[hybrid DFT (HSE06)] Al3TaO7 (C222_1): calculated lowest direct bandgap = 4.563 eV
[PBE0@PBE] Al3SbP2 (Cc): calculated lowest direct bandgap = 2.493 eV
[HSE06@PBE] tungsten(IV) telluride, 2D slab, ε = +3% along the shortest lattice translation, zero transverse strain: calculated lowest direct bandgap = 1.441 eV
[DFT (r2SCAN)] Pb3Hf2SnO9 (P4/mmm), at 3 GPa: calculated lowest direct bandgap = 3.027 eV
[DFT (LDA)] CdZnSSe (P3m1), at 2 GPa: calculated lowest direct bandgap = 0.842 eV [lab value: Cd0.5Zn0.5S0.5Se0.5 (wurtzite, P63mc): band gap = 2.45 eV (film, 300 K, optical transmission)]
[GW (G0W0 from PBE)] rock-salt calcium monosulfide (Fm-3m), (111) biaxial strain, ε = +1.2%: calculated lowest direct bandgap = 5.046 eV [lab value: unstrained CaS (Fm-3m): smallest direct gap = 5.34 eV]
[DFT (LDA)] HfZrSe4 (P-4m2) (remark: doubtful: the gap is so narrow that the bands may be crossed or inverted): calculated lowest direct bandgap = 0.205 eV
[DFT (PBEsol)] Sr2ZrTiO6 (P4mm), in the Ba2ZrTiO6 lattice: calculated lowest direct bandgap = 2.505 eV